Simulation summary

According to r²SCAN, Y2IrGe4 (Amm2) has an enthalpy of formation of -0.70 eV/atom.
At the r2SCAN+U level, Mn3Fe2SiO8 (Imm2) shows a maximum magnetic moment on an individual atom of 4.14 Bohr magnetons and a spontaneous magnetization of 0.38 T.
According to r2SCAN+rVV10, KCrTe2 (R-3m) has a volumetric mass density of 4.95 g/cm^3, an energy relative to competing phases of -44 meV/atom and an E_coh per atom of 3.23 eV/atom.
According to r²SCAN, ScAlSi (Cmcm) (no spin) has a volume of 17.4 Å³ per atom.
According to HSE06, LiNbN2 (P63/mmc) has a theoretical Eg (direct) of 2.14 eV.
At the r²SCAN level, CuRh2O6 (Pnnm) (no spin) shows a volumetric mass density of 6.73 g/cm^3, an E_coh per atom of 4.26 eV/atom and a DOS at EF of 0.795 per eV per atom.
According to r²SCAN, K2As3 (Fmmm) has a volume of 32.0 Å³ per atom.
At the r2SCAN+U level, MoBO3 (R-3c) shows a spin polarisation of the current along its most favourable direction of 0.0 %, a largest altermagnetic splitting between spin-up and spin-down bands of 0.00 eV, a mean altermagnetic spin-splitting energy ⟨ΔE⟩ of 0.000 eV and a stabilization energy of the best altermagnetic state over the best non-altermagnetic state of -3.8 meV per magnetic atom.
According to r²SCAN, Mg2PtO4 (Imma) has a volume of 11.1 Å³ per atom.
According to r2SCAN+U, lithium zinc silicate (I-4) has an enthalpy of formation of -2.56 eV/atom.
According to r2SCAN+rVV10, FLiBe (Fd-3m) has a magnetization M of 0.00 Bohr magnetons per atom.
At the PBE level, LiMg5Sn3 (Imm2) shows a volumetric mass density of 3.43 g/cm^3, an energy relative to competing phases of 23 meV/atom, an E_coh per atom of 2.27 eV/atom and a DOS at EF of 0.33 per eV per atom.
At the PBE level, lithium vanadium disulfide (P-3m1) shows a magnetization M of 0.00 Bohr magnetons per atom.
According to r²SCAN, MnRuIrGa (F-43m) has a r²SCAN-calculated μ_0M_s of 0.00 T.
According to r2SCANh, Ca2Mg3ZnP4 (Pm) has a magnetization M of 0.00 Bohr magnetons per atom.
At the r²SCAN level, Li3HgN (Pm-3m) shows a magnetization M of 0.00 Bohr magnetons per atom.
At the PBE level, yttrium sesquicarbide (I-43d) shows a volume of 14.0 Å³ per atom.
At the PBE level, Be10O7N2 (R3m) shows a volumetric mass density of 2.87 g/cm^3, an energy relative to competing phases of 29 meV/atom and an E_coh per atom of 5.93 eV/atom.
At the HSE06 level, lithium ozonide (Imm2) shows a theoretical Eg of 3.14 eV.
According to r2SCAN+U, lithium chromium oxide (R3m) has a maximum magnetic moment on an individual atom of 2.41 Bohr magnetons, a spontaneous magnetization of 0.00 T and an energetic preference for ferromagnetism over the lowest-lying alternative ordering of -53 meV per magnetic atom. In the lab, LiCrO2 (R-3m) shows an ordered moment of 2.68 μB (for Cr, give or take 0.13).
At the r2SCAN+U level, KVWBr6 (P312) shows an enthalpy of formation of -1.13 eV/atom.
At the PBE level, Cs5GdS4 (P-4m2) shows a magnetization M of 0.70 Bohr magnetons per atom.
According to r²SCAN, Gd2Ga3Ge (P-6m2) has a volume of 21.0 Å³ per atom.
According to HSE06, osmium diantimonide (Pnnm) has a theoretical Eg (direct) of 1.41 eV.
According to r²SCAN, Si2O3Cl2 (I213) has a volume of 22.3 Å³ per atom. Experimentally, Si2O3Cl2 (R-3) has a volume of 20.34 Å³/atom (291 K, diffraction).
According to r2SCAN+rVV10, Ba2HgAs2 (Ibam) has a theoretical Eg of 0.54 eV.
At the r²SCAN level, manganese niobate (P42/mnm) shows a theoretical Eg (direct) of 1.06 eV.
At the PBEsol+DMFT at 600 K with a fixed double counting, paramagnetic level, Ti3TlH3 (Pm-3n) (double counting: fixed, kelvin: 600) shows a theoretical paramagnetic-phase band gap from dynamical mean-field theory of 0.0 eV, a mass enhancement m*/m from DFT+DMFT of 1.5, an electronic specific heat coefficient γ per formula unit from dynamical mean-field theory of 19.3 mJ/(mol K²), a largest long-lived local moment of the paramagnet along a single axis from dynamical mean-field theory of 0.3 Bohr magnetons and a maximum DMFT instantaneous local moment √⟨m_z²⟩ of 1.65 Bohr magnetons.
At the r2SCAN+rVV10 level, Cs2Ag2CrSe4 (Ibam) shows an enthalpy of formation of -0.80 eV/atom.
According to r²SCAN, YMnGa (Amm2) has a theoretical Eg of 0.00 eV.
At the r2SCAN+rVV10 level, Pb8Te7I2 (C2/m) shows a volumetric mass density of 7.59 g/cm^3, an energy relative to competing phases of 14 meV/atom and an E_coh per atom of 3.18 eV/atom.
At the r²SCAN level, ZnMoN2 (Pna21) shows a volumetric mass density of 6.49 g/cm^3.